According to GGA-PBE, zinc-blende silicon carbide (under uniaxial strain of -1% in the [001] direction) has a V/N of 10.5 Å³ per atom. Experimentally, unstrained SiC (F-43m) has a volume of 10.35 Å³/atom (diffraction).
According to GGA-PBE, ZnIr$_2$B$_2$ (I4/mmm) (-2.4% (001) biaxial strain) has a V/N of 11.1 Å³ per atom. Experimentally, unstrained ZnIr2B2 (I4/mmm) has a volume of 11.08 Å³/atom (diffraction).
At the PBE+D3(BJ) level, Pt$_2$SnSe$_6$ (P$\bar{3}$m1) (under uniaxial strain of +3% in the [0001] direction) shows a V/N of 22.1 Å³ per atom.
At the SCAN level, cadmium (P6/mmm) shows a V/N of 22.0 Å³ per atom. In the lab, Cd (P63/mmc) shows a volume of 21.59 Å³/atom (diffraction).
At the rev-vdW-DF2 level, W$_4$S$_3$Se$_4$Te (Cm) (under uniaxial strain of -0.8% in the [010] direction) shows a V/N of 20.2 Å³ per atom.
At the SevenNet-0 (machine-learned potential) level, Ti$_2$Zr$_3$Hf$_2$N$_7$ (C2/m) (under uniaxial strain of -1% in the [001] direction) shows a V/N of 11.3 Å³ per atom.
According to PBE+U, FeLiKO$_2$ (Cccm) has a V/N of 13.8 Å³ per atom.
At the GGA-PBE level, tetragonal barium titanate shows a V/N of 13.6 Å³ per atom. In the lab, it shows a volume of 12.86 Å³/atom (diffraction).
According to PBE+U, Ag2ZnFeF7 (Ima2) has a V/N of 14.2 Å³ per atom.
At the GGA-PBEsol level, thortveitite-type cadmium pyrovanadate shows a V/N of 14.1 Å³ per atom. Measurements on Cd2V2O7 (P-1) find a volume of 12.79 Å³/atom (296 K, diffraction).
According to rigid-ion Morse (force field), NiO (R-3m) (-1.5% biaxial strain in the (0001) plane) has a V/N of 9.0 Å³ per atom. Experimentally, unstrained NiO (Fm-3m) has a volume of 9.08 Å³/atom (diffraction).
According to GGA-PBEsol, AgCu5Sn2 (Pm) (+1% biaxial strain in the (010) plane) has a V/N of 14.8 Å³ per atom.